According to LDA, β-PbO2 (No. 136) has a mean atomic volume of 13.7 A^3/atom. Experimentally, it has a volume of 13.88 Å³/atom (diffraction).
At the PET-OMAD-S (machine-learned potential) level, Li2TaNbO6 (No. 146) (+2% uniaxial strain along [0001]) shows a mean atomic volume of 10.6 A^3/atom.
At the MACE-MPA-0 (machine-learned potential) level, CuMnS2 (No. 166) shows a mean atomic volume of 16.7 A^3/atom.
At the MACE-MPA-0 (machine-learned potential) level, Mn2CuAuIn8 (No. 89) shows a mean atomic volume of 21.4 A^3/atom.
At the r²SCAN+rVV10 level, ZrSSe (P3m1) shows a mean atomic volume of 24.3 A^3/atom.
At the MACE-MPA-0+D3(BJ) (machine-learned potential) level, Sc2InAlO6 (No. 146) (R3 order with 54% unlike pairs) shows a mean atomic volume of 11.1 A^3/atom.
At the PBE+D3(BJ) level, GaAlAsSb (No. 160) shows a mean atomic volume of 25.7 A^3/atom.
At the SevenNet-0 (machine-learned potential) level, HfNi2Sb (No. 194) shows a mean atomic volume of 15.9 A^3/atom.
At the SevenNet-l3i5 (machine-learned potential) level, SnGeC14 (No. 115) shows a mean atomic volume of 7.6 A^3/atom.
According to PBE+D4, LiOH (No. 129) has a mean atomic volume of 8.8 A^3/atom. Measurements on it find a volume of 9.08 Å³/atom (diffraction).
According to GGA-PBEsol, Cs2AgBiF6 (No. 225) has a mean atomic volume of 20.7 A^3/atom.
According to GGA-PBEsol, Zr2GeSiO8 (Cmm2) has a mean atomic volume of 10.6 A^3/atom.
At the GGA-PBEsol level, LaAgO2 (No. 187) (-4.5% biaxial strain in the (0001) plane) shows a mean atomic volume of 16.6 A^3/atom.
According to revPBE, NbRu3O8 (Cmmm) (-3% uniaxial strain along [100]) has a mean atomic volume of 11.1 A^3/atom.
At the PET-OMat-S (machine-learned potential) level, Ta2VC3 (C2/c) shows a mean atomic volume of 10.6 A^3/atom.
At the PET-OMAD-S (machine-learned potential) level, CuCoTiO4 (No. 74) (-0.5% biaxial strain in the (001) plane) shows a mean atomic volume of 9.8 A^3/atom.